{"compound": "ScCuRhSi2", "space_group": "I-4m2, no. 119", "method": "PBEsol", "atomic volume [Å3/atom]": 14.7}
{"compound": "Ni2Cu3Al3", "space_group": "P-62m, no. 189", "method": "EAM (force field)", "atomic volume [Å3/atom]": 14.0}
{"compound": "lithium peroxide (LiO)", "space_group": "P-6m2, no. 187", "system": "at 12 GPa", "observed": "LiO (P63/mmc) at ambient pressure: volume = 8.47 Å³/atom (diffraction)", "method": "WC", "atomic volume [Å3/atom]": 7.3}
{"compound": "In3Ga3As4Bi2", "space_group": "P3m1, no. 156", "method": "r2SCAN", "atomic volume [Å3/atom]": 28.7}
{"compound": "epsilon-cobalt monosilicide", "system": "-1.5% uniaxial strain along [111]", "method": "PBEsol", "atomic volume [Å3/atom]": 10.5}
{"compound": "IrAl", "space_group": "P4/mmm, no. 123", "method": "PET-OMat-S (machine-learned potential)", "atomic volume [Å3/atom]": 13.7}
{"compound": "Zr4PdAg", "space_group": "P4/mmm", "method": "r2SCAN", "atomic volume [Å3/atom]": 20.7}
{"compound": "NbSiBi", "space_group": "P4/nmm, no. 129", "method": "r2SCAN", "atomic volume [Å3/atom]": 19.6}
{"compound": "BaAuSi", "space_group": "P63/mmc, no. 194", "method": "PBEsol", "atomic volume [Å3/atom]": 26.3}
{"compound": "Pb5S3Se2", "space_group": "R-3m, no. 166", "method": "WC", "atomic volume [Å3/atom]": 27.2}
{"compound": "InBiO2", "space_group": "R-3m, no. 166", "method": "LDA", "atomic volume [Å3/atom]": 16.5}
{"compound": "NiZrF6", "space_group": "Fm-3m, no. 225", "system": "+1.5% biaxial strain in the (001) plane", "method": "PET-OMat-S (machine-learned potential)", "atomic volume [Å3/atom]": 16.9}
{"compound": "CuNi5B6", "space_group": "Cm, no. 8", "method": "HSE06", "atomic volume [Å3/atom]": 8.8}
{"compound": "Cu2Al", "space_group": "Fm-3m", "method": "r2SCAN", "atomic volume [Å3/atom]": 14.9}
{"compound": "Ba3Sr3P3ICl2", "space_group": "Cm, no. 8", "system": "-2.4% biaxial strain in the (001) plane", "method": "PBEsol", "atomic volume [Å3/atom]": 32.2}
{"compound": "aluminium niobate (AlNbO4)", "space_group": "P2/c, no. 13", "system": "-1% biaxial strain in the (100) plane", "method": "LDA", "atomic volume [Å3/atom]": 9.8}
{"compound": "NbWAsP", "space_group": "Imm2, no. 44", "method": "HSE06", "atomic volume [Å3/atom]": 15.7}
{"compound": "bismuth trioxide (Bi2O3)", "space_group": "R3m, no. 160", "observed": "Bi2O3 (P-421c): volume = 16.88 Å³/atom (diffraction)", "method": "HSE06+D3", "atomic volume [Å3/atom]": 18.9}
{"compound": "IrCuZnGa", "space_group": "I-4m2, no. 119", "method": "PET-OMAD-S (machine-learned potential)", "atomic volume [Å3/atom]": 13.2}
{"compound": "Ba2Ir2RhAuB4", "space_group": "C222, no. 21", "method": "HSE06", "atomic volume [Å3/atom]": 17.7}
{"compound": "InSc3N2As2", "space_group": "P3m1", "method": "r2SCAN", "atomic volume [Å3/atom]": 20.5}
{"compound": "GaY4N5", "space_group": "Imm2, no. 44", "method": "r2SCAN", "atomic volume [Å3/atom]": 16.7}
{"compound": "SrLa2Hg3", "space_group": "P4/mmm", "method": "PBEsol", "atomic volume [Å3/atom]": 29.0}
{"compound": "Ca3NAs", "space_group": "P63/mmc, no. 194", "observed": "Ca3NAs (Pnma): volume = 21.59 Å³/atom (diffraction)", "method": "r²SCAN50", "atomic volume [Å3/atom]": 22.0}